SnSi2 (P3m1) by GW (G0W0 from PBE) -> computed smallest direct gap 0.580 eV
rock-salt PbSe (Fm-3m) by GW (G0W0 from LDA) -> computed smallest direct gap 0.392 eV; vs experiment: smallest direct gap 0.29 eV (rocksalt, 300 K, direct)
NaNCS (R3m) by PBE0 -> computed smallest direct gap 6.162 eV
PbSb2O6-type SrSb2O6 (P-31m) by PBE0@PBE -> computed smallest direct gap 5.672 eV
GaYScN3 (P3m1), same cell size and shape as ScInGaN3 by LDA -> computed smallest direct gap 1.537 eV
InAlN2 (P3m1) by GW (G0W0 from PBE) -> computed smallest direct gap 1.661 eV; vs experiment: Al0.5In0.5N (alloy, wurtzite, P63mc): optical gap 2.56 eV (film, sputtered on sapphire, degenerate n-type 10^20-10^21 cm-3, Burstein-Moss shifted)
2H-SnS2 (P-3m1), biaxial ε∥ = -2%, (0001) plane by LDA -> computed smallest direct gap 1.691 eV; vs experiment: unstrained SnS2 (CdI2 type (C6), P-3m1): smallest direct gap 2.88 eV (direct transition, optical absorption)
zinc-blende InP (F-43m), biaxial ε∥ = +0.75%, (001) plane by GW (G0W0 from LDA) -> computed smallest direct gap 1.147 eV; vs experiment: unstrained InP (F-43m): band gap 1.34 eV (298 K)
rock-salt PbTe by HSE06 -> computed smallest direct gap 1.084 eV; vs experiment: smallest direct gap 0.32 eV (rocksalt, 300 K)
ringwoodite (Mg2SiO4), uniaxial [001] strain of +1.6% by HSE06@PBE -> computed smallest direct gap 6.828 eV; vs experiment: unstrained Mg2SiO4 (forsterite, Pnma): band gap 8.7 eV (300 K, normal-incidence specular reflectance)
rock-salt NaF (Fm-3m), at 3 GPa by GW (G0W0 from PBEsol) -> computed smallest direct gap 10.99 eV; vs experiment: NaF (Fm-3m) at ambient pressure: band gap 11.5 eV (approximate value)
GaAl2N3 (I4/mmm) by PBE -> computed smallest direct gap 3.489 eV; vs experiment: GaAl2N3 (alloy, P63mc): band gap 4.87 eV (film, optical transmittance and reflectance)
rock-salt MgSe (Fm-3m), pressurized to 1.5 GPa by PW91 -> computed smallest direct gap 2.592 eV; vs experiment: MgSe (zinc blende, F-43m) at ambient pressure: band gap 4.05 eV (300 K)
ZnSiN2 (R3m), -1.5% biaxial strain in the (0001) plane by vdW-DF -> computed smallest direct gap 0.788 eV
BN (F-43m), biaxial ε∥ = -3%, (001) plane by GFN1-xTB (tight binding) -> computed smallest direct gap 9.936 eV; vs experiment: BN (hexagonal (h-BN), P63/mmc): smallest direct gap 6.45 eV (film, doped, 300 K, photocurrent excitation spectroscopy)
YSF (R-3m) by PBE0@PBE -> computed smallest direct gap 5.483 eV